At the SevenNet-0 (machine-learned potential) level, ordered Cd₀.₂₅Hg₀.₇₅S₀.₇₅Se₀.₂₅ (space group R3m) (remark: without LO-TO splitting) shows a top optical phonon of 260 cm-1.

At the DFT (r2SCAN) level, Al₃IrTa₂ (space group P6₃/mmc) shows a phonon-limited resistivity at 300 K of 45 μΩ cm.

According to hybrid DFT (HSE06), BiIn₄Sb₃ (space group P-43m) has a volume of 36 Å³/atom.

At the hybrid DFT (HSE06) level, ordered Ba₂Zn₀.₅Cd₀.₅ (space group Cmmm) shows a volume of 47 Å³/atom.

At the TPSS level, Be₄HgSe₂Te₃ (space group R3m) shows a computed smallest direct gap of 0.356 eV.

According to DFT (r2SCAN), AgCuTi₄ (space group P4/mmm) (on the lattice of Ti4AuAg) has a density of states within about 0.2 eV of the Fermi level of 0.590 states/eV per atom, a Drude plasma energy (mean over directions) of 2.901 eV, a Drude plasma energy (in the basal plane) of 3.058 eV, a Drude plasma energy (along c) of 2.560 eV, a resistivity times mean free path, ρλ (mean over directions) of 19.10 10⁻¹⁶ Ω m² and a resistivity times mean free path, ρλ (in the basal plane) of 17.09 10⁻¹⁶ Ω m².

At the DFT (r2SCAN) level, Pd₂PtSc (space group P4/mmm) (at 10 GPa) shows a change in volume of -4.845 %.

At the MACE-MPA-0 (machine-learned potential) level, HfIn₃N₄ (space group Pm-3m) (+0.8% biaxial strain in the (110) plane) (remark: without LO-TO splitting) shows a top optical phonon of 402 cm-1.

According to DFT-PBEsol, ErFe2Si2 (space group I4/mmm) (remark: doubtful: the run may have ended in a false, metastable or unconverged electronic or spin state) has a density of states within about 0.2 eV of the Fermi level of 2.353 states/eV per atom, a spin polarisation near the Fermi level of -74.06 % and a largest spin moment on one atom of 2.613 μB.

According to r²SCAN+D3(BJ), O₆SrV₂ (space group C2/m) (+2.4% biaxial strain in the (010) plane, other dimensions held) has a lowest optical phonon at the zone centre (negative if imaginary) of 78.65 cm⁻¹, a mean electronic relative permittivity of 4.382 and a long-wavelength refractive index (mean over directions) of 2.093.

At the DFT (LDA) level, MgO₆V₂ (space group C2/m) (at 8 GPa) shows a computed band gap of 2.5 eV.

According to rSCAN, AlGaS₂Se (space group Cm) (-2.4% uniaxial strain along [010]) has a computed band gap of 2.4 eV.

According to MACE-MPA-0 (machine-learned potential), Rb2Ag2ThO4 (space group C2/m) has a volume of 20 Å³/atom.

According to hybrid DFT (HSE06), Cs2BaSn2Te4 (space group C2/m) has a lattice constant a of 19.72 Å, a lattice constant b of 4.573 Å, a lattice constant c of 9.783 Å, a density of 4.898 g/cm³, a mean distance to the nearest neighbour of 3.185 Å and a β of the conventional cell of 117.8 °.

According to hybrid DFT (HSE06), InTe (space group Pnnm) has a computed band gap of 0.0 eV. In the lab, InTe (I4/mcm) shows a band gap of 0.22 eV (polycrystal, optical absorption).

According to DFT-PBEsol, ordered Al₀.₅Ga₀.₅As₀.₂₅Sb₀.₇₅ (space group Pmm2) has a longitudinal speed of sound in a polycrystal of 4.535 km/s, a transverse speed of sound in a polycrystal of 2.582 km/s and an elastic Debye temperature of 284.0 K.

According to HSEsol, D022 Ga₃Nb (+1.6% uniaxial strain along [001], other dimensions held) has a density of states within about 0.2 eV of the Fermi level of 0.102 states/eV per atom, an energy relative to the unstrained cell of 3.608 meV/atom and a uniaxial stress, positive in tension of 4.630 GPa.

At the MS0 level, Hf2Se3S (space group P-3m1) shows a mean electron mass of 0.47 m_e.

According to DFT-PBEsol, Ni₅Sc (space group F-43m) (+1.6% biaxial strain in the (111) plane, other dimensions held) has a density of states within about 0.2 eV of the Fermi level of 1.510 states/eV per atom, an energy relative to the unstrained cell of 8.093 meV/atom and a mean in-plane stress, positive in tension of 6.371 GPa.

At the MACE-MPA-0 (machine-learned potential) level, LiZn2AlO4 (space group I-42m) shows a shear modulus (Hill average) of 49.77 GPa, a Young's modulus (Hill average) of 130.4 GPa, an elastic constant C11 of 148.0 GPa, an elastic constant C12 of 89.90 GPa, an elastic constant C13 of 101.6 GPa and an elastic constant C33 of 147.1 GPa.

According to DFT-PBEsol, Br₆Cs₂HgSn (space group R-3) (+1.2% biaxial strain in the (0001) plane) has a volume of 36 Å³/atom.

At the r²SCAN+D3(BJ) level, HfMgO₃ (space group R-3) shows a volume of 11 Å³/atom.

According to hybrid DFT (HSE06), Gd3As2Bi (space group P-3m1) has a density of states within about 0.2 eV of the Fermi level of 0.136 states/eV per atom, a spin polarisation near the Fermi level of 23.14 % and a largest spin moment on one atom of 7.070 μB.

According to r²SCAN+rVV10, ordered Hf₀.₂₅Zr₀.₂₅Ti₀.₅NiGe (space group Pm) (+2.25% shear strain between [010] and [001]) has an energy relative to the unstrained cell of 2.307 meV/atom and a shear stress of 2.108 GPa.